At the PET-OMat-S (machine-learned potential) level, ordered NaSn0.5Ge0.5Te2 in No. 42 shows a lowest optical phonon at the zone centre (negative if imaginary) of 27.15 cm⁻¹.

According to SCAN, FeSc3N in Pm-3m has a computed band gap of 0.00 eV.

At the DFT-HSE06 level, Ta5Ru3 in No. 65 shows an elastic Debye temperature of 365.8 K.

According to DFT-PBEsol, Si2S3O in No. 5 (remark: without LO-TO splitting) has a highest zone-center phonon frequency of 929 cm⁻¹.

At the DFT-r2SCAN level, NbRuIrCo in No. 47 (+1.6% biaxial strain in the (001) plane, other dimensions held) shows a lowest optical phonon at the zone centre (negative if imaginary) of 131.4 cm⁻¹.

At the DFT-r2SCAN level, ordered In0.25Ga0.5Al0.25As in No. 25 (+1.6% biaxial strain in the (100) plane) shows a lowest optical phonon at the zone centre (negative if imaginary) of 57.58 cm⁻¹.

At the DFT-r2SCAN level, Ir2In3 in P-3m1 shows a lowest optical phonon at the zone centre (negative if imaginary) of 89.95 cm⁻¹.

According to MACE-MPA-0 (machine-learned potential), Sr2ScBiO6 in No. 87 has a volume of 14.3 Å³ per atom.

At the PET-OMAD-S (machine-learned potential) level, Hf3Al2B4 in No. 155 (+0.8% uniaxial strain along [1-100]) shows a lowest optical phonon at the zone centre (negative if imaginary) of 108.9 cm⁻¹.

According to DFT-r2SCAN, CsHTe in No. 11 (remark: doubtful) has a mean electron effective mass of 0.69 electron masses.

According to BEEF-vdW, tetragonal platinum monosulfide (-1.5% uniaxial strain along [100]) has a volume of 19.1 Å³ per atom. Measurements on unstrained PtS (P42/mmc) find a volume of 18.36 Å³/atom (diffraction).

At the DFT-r2SCAN level, V4C2AsSe in No. 187 (on the lattice of Ti4C2AsSe) shows a density of states within about 0.2 eV of the Fermi level of 0.788 states/eV per atom.

At the DFT-PBEsol level, Al2ZnSnN4 in No. 6 shows a lowest optical phonon at the zone centre (negative if imaginary) of 109.6 cm⁻¹.

According to DFT-PBEsol, MgCdInBi in No. 47 (-1.6% uniaxial strain along [001]) has a lowest optical phonon at the zone centre (negative if imaginary) of 12.58 cm⁻¹.

According to DFT-HSE06, Ag2ZnSiSeS3 in No. 1 has a mean electron effective mass of 0.21 electron masses.

At the r²SCAN+SOC level, Mg2Pb3S4Se in No. 160 shows a volume of 30.0 Å³ per atom.

At the DD-RSH-CAM level, RbLiPdF6 in No. 149 shows a computed smallest direct gap of 9.274 eV.

At the DFT-HSE06 level, Sc2CuAl in No. 38 shows a density of states within about 0.2 eV of the Fermi level of 0.577 states/eV per atom and a mean Fermi velocity of 4.085 10⁵ m/s.

At the PET-MAD-S 1.6+D3(BJ) (machine-learned potential) level, InAl3Sb2As2 in Cm (-1.6% biaxial strain in the (010) plane) (remark: without LO-TO splitting) shows a highest zone-center phonon frequency of 373 cm⁻¹.

According to DFT-HSE06, ordered Sr0.5Ca0.5F in No. 166 (remark: without LO-TO splitting) has a highest zone-center phonon frequency of 308 cm⁻¹.

According to DFT-PBEsol, Sb2SO6 in No. 15 (-2.25% biaxial strain in the (010) plane, other dimensions held) has a static dielectric constant of 25.0.

According to DFT-r2SCAN, InGa2P3 in Cmc21 (+2.4% biaxial strain in the (100) plane) has an energy relative to the unstrained cell of 13.41 meV/atom and a mean in-plane stress, positive in tension of 3.967 GPa.

According to DFT-HSE06, zinc silicon nitride (ZnSiN2) in No. 166 (+0.5% uniaxial strain along [11-20]) has a computed band gap of 3.65 eV.

According to DFT-PBEsol, CaScPt2Ga2 in No. 164 (on the lattice of SrScPt2Ga2) has a density of states within about 0.2 eV of the Fermi level of 0.610 states/eV per atom, a Drude plasma energy (mean over directions) of 5.051 eV, a Drude plasma energy (in the basal plane) of 5.674 eV, a Drude plasma energy (along c) of 3.487 eV, a resistivity times mean free path, ρλ (mean over directions) of 11.87 10⁻¹⁶ Ω m² and a resistivity times mean free path, ρλ (in the basal plane) of 9.761 10⁻¹⁶ Ω m².